La2SeSF2 [P21/m], 2 + 2 superlattice by DFT-r2SCAN → average volume per atom 19.8 Å3/atom
tetragonal NbCrN [P4/nmm] by DFT-PBEsol → DOS within ~0.4 eV of E$_F$ 0.392 states/eV per atom
rhombohedral Ru$_2$Pt$_3$ [R$\bar{3}$m] by DFT-PBEsol → DOS within ~0.4 eV of E$_F$ 1.039 states/eV per atom
orthorhombic Mn$_2$Cu$_5$Ni$_5$ [Pmm2], (1+1) SL by HISS (remark: not the ground state) → DOS within ~0.4 eV of E$_F$ 0.241 states/eV per atom, spin polarisation of the electronic states near the Fermi level -6.58 %, largest local magnetic moment (spin contribution) 4.271 Bohr magnetons
rhombohedral TiPt$_2$Se$_3$S$_3$ [R3], (1+1) SL by r²SCAN+D3(BJ) → average electron effective mass 1.61 m_0
Co6NiPt [P4/mmm], 1 + 1 superlattice by HSE12 → DOS within ~0.4 eV of E$_F$ 0.369 states/eV per atom, spin polarisation of the electronic states near the Fermi level -49.05 %, largest local magnetic moment (spin contribution) 2.145 Bohr magnetons
rhombohedral Cu$_3$Ni$_3$Li$_2$ [R$\bar{3}$m], (2+2) SL by DFT-PBEsol → average volume per atom 10.9 Å3/atom
HfPtCo4 [F-43m] by DFT-PBEsol → theoretical density 13.54 g/cm3, mean nearest-neighbour distance 2.486 Å, lattice constant a 6.687 Å, average distance d$_{avg}$ from Co to the 6 nearest atoms 2.364 Å
Po2Bi2S, sheet, two layers, parallel, Po over S by HSE12 → electron affinity 4.28 eV
NbCoSi [F-43m] by MS2 → orientationally averaged effective hole mass (harmonic average) 0.571 m_0
monoclinic LiNaTaNbSe$_6$ [Cm], (1+1) SL by DFT-PBEsol → orientationally averaged effective hole mass (harmonic average) 0.671 m_0
orthorhombic UCo$_2$Ni$_2$Sn [Imm2], (1+1) SL by PET-OMat-S (machine-learned potential) → formation energy from the elements -0.19 eV/atom
orthorhombic Rh$_4$Co$_2$Al$_3$Pt$_3$ [Cmmm], (2+2) SL by DFT-PBEsol → average distance d$_{avg}$ from Pt to the 8 nearest atoms 2.708 Å
orthorhombic HfTiPd$_2$Ni$_2$Al$_2$ [Pmn2$_1$], (2+2) SL by DFT-r2SCAN → theoretical density 8.770 g/cm3, mean nearest-neighbour distance 2.597 Å, lattice constant a 4.340 Å, b-axis length 8.713 Å, lattice parameter c 6.114 Å, average distance d$_{avg}$ from Hf to the 8 nearest atoms 2.702 Å
orthorhombic ordered Ta$_{0.5}$Nb$_{0.5}$N [Pmm2], (1+1) SL by SevenNet-0 (machine-learned potential) → K$_0$ 287 GPa
orthorhombic WFe$_3$ [Cmcm] by EAM (force field) → Voigt–Reuss–Hill shear modulus 96.05 GPa, Hill-averaged Young's modulus 252.3 GPa, highest Gamma-point phonon wavenumber of the calculated cell 307.8 cm^-1, ν (Hill average) 0.314, longitudinal sound velocity v$_l$ (polycrystalline) 5.498 km/s, polycrystalline transverse sound velocity 2.865 km/s
Sc3Pt2 [P-3m1] by DFT-HSE06 → formation energy from the elements -1.23 eV/atom
monoclinic Nb$_2$NiPt [P2/m], (4+4) SL by DFT-r2SCAN → DOS within ~0.4 eV of E$_F$ 0.866 states/eV per atom
orthorhombic CsRbCd$_2$SbBi [Pmm2], (1+1) SL by PET-OMat-S (machine-learned potential) → Voigt–Reuss–Hill shear modulus 9.17 GPa, Hill-averaged Young's modulus 23.17 GPa, ν (Hill average) 0.263, longitudinal sound velocity v$_l$ (polycrystalline) 2.256 km/s, polycrystalline transverse sound velocity 1.280 km/s, Debye temperature from elastic wave velocities 125.8 K
tetragonal NdSeF [P4/nmm] by DFT-PBEsol → lattice constant a 3.993 Å, lattice parameter c 7.027 Å, theoretical density 7.179 g/cm3, mean nearest-neighbour distance 2.670 Å, average distance d$_{avg}$ from Se to the 13 nearest atoms 3.205 Å; vs measured: a = 4.02 Å (powder XRD)
tetragonal TaNbFe$_2$Ni$_4$ [P4/mmm], (1+1) SL by PET-OMat-S (machine-learned potential) → K$_0$ 183 GPa
orthorhombic Ru$_2$Si [Pnma] by DFT-PBEsol → DOS within ~0.4 eV of E$_F$ 0.787 states/eV per atom
Fe2Pt3Ni [P4/mmm] by DFT-r2SCAN → DOS within ~0.4 eV of E$_F$ 0.809 states/eV per atom, spin polarisation of the electronic states near the Fermi level -60.78 %, largest local magnetic moment (spin contribution) 3.281 Bohr magnetons
LaZrMn4 [Pmma], 2 + 2 superlattice by DFT-PBEsol → average distance d$_{avg}$ from La to the 16 nearest atoms 3.037 Å
Ru2BC [P-6m2], 1 + 1 superlattice by DFT-PBEsol → elastic constant C$_{33}$ 846.7 GPa, elastic constant C$_{44}$ 140.7 GPa, ν (Hill average) 0.309, longitudinal sound velocity v$_l$ (polycrystalline) 7.668 km/s, polycrystalline transverse sound velocity 4.034 km/s, Debye temperature from elastic wave velocities 628.4 K
orthorhombic Co$_2$ZrSiGe [Cmme], (2+2) SL by BEEF-vdW (remark: doubtful: it includes the strain energy of another functional's geometry) → formation energy from the elements -0.59 eV/atom
tetragonal Mg$_2$GeSiN$_4$ [I$\bar{4}$] by PET-OMat-S (machine-learned potential) → K$_0$ 155 GPa
Ni3Au [C2/m] by MACE-MPA-0 (machine-learned potential) → Voigt–Reuss–Hill shear modulus 65.42 GPa, Hill-averaged Young's modulus 173.5 GPa, highest Gamma-point phonon wavenumber of the calculated cell 237.8 cm^-1, ν (Hill average) 0.326, longitudinal sound velocity v$_l$ (polycrystalline) 4.570 km/s, polycrystalline transverse sound velocity 2.321 km/s
tetragonal Zr$_4$CoRh [P4/nmm], (2+2) SL by DFT-PBEsol → calculated E$_g$ 0.00 eV
body-centered cubic Mo by OFR2 → DOS within ~0.4 eV of E$_F$ 0.653 states/eV per atom
cubic TaCoNiAl [F$\bar{4}$3m], (1+1) SL by DFT (LDA) → average volume per atom 12.5 Å3/atom
tetragonal TiO$_2$ [I4$_1$/amd] by DFT-PBEsol → average electron effective mass 0.92 m_0; vs measured: TiO2 (anatase, I41/amd): electron mass = 1 m_e (approximate)